Formula	Symmetry	System	Functional	Remark	Result	experiment
FeNi	R-3m, #166	+1% biaxial strain parallel to (0001)	r²SCAN	-	density of states within about 0.2 eV of the Fermi level 0.881 states/eV per atom; mean Fermi velocity 3.709 10⁵ m/s; spin polarisation near the Fermi level -70.18 %; largest spin moment on one atom 2.850 μB	unstrained FeNi (alloy, Fm-3m): ordered moment 2.6 μB (for Fe, neutron diffuse scattering)
NiPtCoFe	Pmmm, #47	+1.5% biaxial strain parallel to (001)	PBE	-	longest distance from Ni to its first shell of neighbours 2.622 Å; strain normal to the (001) plane -1.474 %	-
delafossite InAgO<sub>2</sub>	R-3m, #166	(10-10) plane strained biaxially by -3.6%, remaining dimensions unchanged	PBEsol	-	lowest optical phonon at the zone centre (negative if imaginary) 76.29 cm⁻¹	-
SnHg<sub>3</sub>Pt<sub>2</sub>	R3m, #160	-	optB88-vdW	-	volume 23.5 Å³ per atom	-
ZrAl<sub>2</sub>SrO<sub>6</sub>	R32, #155	-	SevenNet-l3i5 (machine-learned potential)	without LO-TO splitting	highest zone-center phonon 752 cm⁻¹	-
MoZrN<sub>2</sub>	P4/mmm, #123	-	PBE	-	volume 11.2 Å³ per atom	-
ordered Sn<sub>0.5</sub>Si<sub>0.5</sub>C	P6<sub>3</sub>mc, #186	-	PET-OMat-S+D3(BJ) (machine-learned potential)	-	elastic constant C44 104.9 GPa	-
TaZrSi<sub>2</sub>	Amm2, #38	-	PET-OMAD-S (machine-learned potential)	-	volume 16.5 Å³ per atom	-
ordered Sn<sub>0.75</sub>Si<sub>0.25</sub>C	P-43m, #215	(001) plane strained biaxially by +2.4%, remaining dimensions unchanged	PBE	-	mean distance to the nearest neighbour 2.067 Å; shortest distance from Si to its first shell of neighbours 1.973 Å; longest distance from Si to its first shell of neighbours 1.973 Å	-
stannite CoCu<sub>2</sub>SiS<sub>4</sub>	-	+1.6% biaxial strain parallel to (001)	optB88-vdW	-	density of states within about 0.4 eV of the Fermi level 0.385 states/eV per atom; largest spin moment on one atom 2.105 μB	-
VSe	P6<sub>3</sub>/mmc, #194	in the unit cell of VS	MS2	-	density of states within about 0.2 eV of the Fermi level 0.688 states/eV per atom; mean Fermi velocity 3.682 10⁵ m/s	-
LuYLa<sub>2</sub>O<sub>6</sub>	Pm, #6	-	HSE06@PBE	-	calculated band gap 5.83 eV	-
ordered MoSe<sub>1.5</sub>Te<sub>0.5</sub>	P3m1, #156	-1.2% biaxial strain parallel to (0001)	PBE+D3(BJ)	without LO-TO splitting	highest zone-center phonon 346 cm⁻¹	-
ordered Sn<sub>0.75</sub>Si<sub>0.25</sub>	P3m1, #156	-	LAK	doubtful	density of states within about 0.2 eV of the Fermi level 0.076 states/eV per atom	-
Ag3AuI4	P3m1	-1.5% biaxial strain in the (0001) plane, other dimensions held	PBE0@PBE	-	calculated band gap 2.51 eV	-
CuPdMgCa<sub>2</sub>	Imm2, #44	-	PBEsol	-	formation energy -0.36 eV per atom	-
NbVNa<sub>2</sub>O<sub>6</sub>	Fm-3m, #225	-	PBEsol	without LO-TO splitting	highest zone-center phonon 917 cm⁻¹	-
SnHfSrBaO<sub>6</sub>	Pmmm, #47	-	PBE	-	electron effective mass 0.35 electron masses	-
GaSb	Pmmn	-	LDA	doubtful: the cells may differ in a second way, such as a distortion that only some of them made, so their differences needn't come from the stated change	density of states within about 0.4 eV of the Fermi level 0.488 states/eV per atom	-
tetragonal NdMn2Si2	I4/mmm	under uniaxial strain of -2% in the [001] direction	PBEsol	-	calculated band gap 0.00 eV	-
In2Ag4Cl5Br	P3m1	-	PBE	-	electron effective mass 0.41 electron masses	-
HfZrCl8	P2	+1.5% biaxial strain in the (001) plane	PBE+D3(BJ)	-	volume 28.1 Å³ per atom	-
MoTiCaO<sub>6</sub>	P312, #149	uniaxial strain ε = +1% along [0001]	LAK	-	calculated band gap 3.12 eV	-
AlB<sub>3</sub>N<sub>2</sub>As<sub>2</sub>	P3m1, #156	-	r2SCAN+rVV10	-	density of states within about 0.2 eV of the Fermi level 0.206 states/eV per atom	-
V<sub>6</sub>SiAs	Pm-3, #200	-	PET-OMAD-S (machine-learned potential)	without LO-TO splitting	highest zone-center phonon 355 cm⁻¹	-
In<sub>2</sub>Co<sub>3</sub>O<sub>2</sub>	R-3m, #166	-	PBEsol	-	volume 13.8 Å³ per atom	-
RbSbF6	R-3	+2.4% biaxial strain in the (10-10) plane, other dimensions held	AM05	-	electron effective mass 1.06 electron masses	-
ordered Mg<sub>0.875</sub>Zn<sub>0.125</sub>Se	Cmmm, #65	-	MACE-MPA-0 (machine-learned potential)	-	shear modulus (Hill average) 39.94 GPa; Young's modulus (Hill average) 98.85 GPa; Poisson's ratio (Hill average) 0.237; longitudinal speed of sound in a polycrystal 5.159 km/s; transverse speed of sound in a polycrystal 3.027 km/s; elastic Debye temperature 364.2 K	-
GaInB<sub>2</sub>N<sub>4</sub>	Pm, #6	-	PBEsol	-	calculated smallest direct gap 0.683 eV	-
Pt<sub>3</sub>CoFe<sub>4</sub>	I4/mmm, #139	(001) plane strained biaxially by +2.4%, remaining dimensions unchanged	PBE	-	density of states within about 0.2 eV of the Fermi level 0.935 states/eV per atom; spin polarisation near the Fermi level -62.89 %; largest spin moment on one atom 2.929 μB; mean in-plane stress, positive in tension 8.686 GPa	-
CuZr	P-6m2, #187	-	PBE	-	density of states within about 0.2 eV of the Fermi level 0.970 states/eV per atom; mean Fermi velocity 3.376 10⁵ m/s	-
Hg<sub>3</sub>Cd<sub>3</sub>S<sub>5</sub>Se	P3m1, #156	-	PBEsol	-	volume 25.7 Å³ per atom	-